Formula  Symmetry  Case  lab value  Method  Remark  Calculated band-gap energy [eV]
Mn₃S₂Te  P6₃mc  -  -  HSE06  -  1.09
C₃ClN  P2₁/m  under 1.5 GPa pressure  -  HSE06+D3  -  4.80
Sb₂S₃  -  isolated sheet, uniaxially strained by +1.6% along a shortest lattice vector  -  LDA  -  1.09
Ga₂PtSrSi  I4mm  -  -  PBEsol  -  0.00
Re6CoNi  P-6m2  -  -  PBEsol  -  0.00
Ga₂Sc₃Y₂N₇  I4mm  -  -  HSE06  -  1.05
Zn₄AuHf  P6/mmm  -  -  TPSS  -  0.00
Sn₂As₂Te₅  P3̄m1  -1.5% biaxial strain in (0001), no Poisson relaxation  -  HSE06  doubtful  0.34
SiSe2  I-42d  at 6 GPa  SiSe2 (phase not stated) at ambient pressure: band gap 2.4 eV  HSE06  -  2.46
Co₂Cr₄CAs  P3̄m1  fixed Cr₄Zn₂CAs cell  -  HISS  -  0.00
InAl₃Sc₂N₆  P1  fixed Ga₂Al₃InN₆ cell  -  HSE06  -  4.17
PbAl2ZrO6  R32  -  -  WC  -  2.15
Rh₂MnMg  R3̄m  -  -  HSE06  -  0.00
rhombohedral LaGaO3  R-3c  at 4.5 GPa  LaGaO3 (Pnma) at ambient pressure: band gap 4.4 eV  HSE06  -  5.76
Tl2GeI4  I4/mmm  on the lattice of Cs2GeI4  -  GW (G₀W₀@HSE06)  -  1.63
PtV₅Nb₃  Imm2  -  -  PBEsol  -  0.00